Calculated properties

1. orthorhombic Nb3Ru5Ir4 [Pmmm]: r2SCAN average volume per atom 15 Å³ per atom
2. LaAlPAs [Cm]: PBEsol average volume per atom 25 Å³ per atom
3. monoclinic SrSn2 [C2/m]: OFR2 average volume per atom 32 Å³ per atom
4. monoclinic GeS [P21/m]: rev-vdW-DF2 average volume per atom 21 Å³ per atom; vs measured: GeS (Pnma): volume = 20.48 Å³/atom (diffraction)
5. Ca2InSbO6 [R3]: r2SCAN average volume per atom 13 Å³ per atom
6. trigonal ordered Mg0.5Zn0.5MoP2 [P-3m1]: AM05 average volume per atom 16 Å³ per atom
7. rhombohedral FeNiF6 [R-3]: SevenNet-l3i5 (machine-learned potential) average volume per atom 13 Å³ per atom
8. trigonal TaSn4S6Se4 [P3m1]: r2SCAN+D3(BJ)-ATM+SOC average volume per atom 24 Å³ per atom